Calculated properties

Task: estimate the MS2 result for cubic ZnSc2S4 (#227).
Answer: formation energy per atom -1.7 eV atom⁻¹

Q: What does DFT-PBE give for antifluorite Be2B?
A: The shear modulus (isotropic average) is 113 GPa, the E_iso is 270 GPa, the ν_iso is 0.193, the c11 is 263 GPa, the c12 is 89.1 GPa and the c13 is 89.1 GPa.
Experiment gives it a shear modulus of 123 GPa (ceramic, ultrasonic velocity).

Task: estimate the LAK result for B11 TiAu (#129).
Answer: volume per atom 18 A^3/atom
Experiment gives TiAu (Pm-3m) a volume of 17.23 Å³/atom (diffraction).

Task: estimate the vdW-DF-cx result for rock-salt SrO (Fm-3m).
Answer: formation energy per atom -2.9 eV atom⁻¹
Experimentally, SrO (Fm-3m) has a formation enthalpy of -592 kJ/mol, or -3.068 eV/atom (298 K, Kubaschewski thermochemical tables).

Task: estimate the r2SCAN+D4 result for trigonal (NH4)6Sb4(SO4)3F12 (#143).
Answer: volume per atom 10 A^3/atom

Q: What does DFT-PBEsol give for monoclinic K3GdF6 (#14) (remark: the highest of several in any direction)?
A: The longitudinal optical phonon frequency at the Γ point is 432 cm^-1.

Q: What does PBE0 give for Ba3ThSe7 (Imm2)?
A: The formation energy per atom is -1.9 eV atom⁻¹.

Task: estimate the r2SCAN+rVV10 result for marcasite FeTe2.
Answer: formation energy per atom -0.1 eV atom⁻¹
Measurements on FeTe2 (Pnnm) find a formation enthalpy of -17.2 kcal/mol (298 K).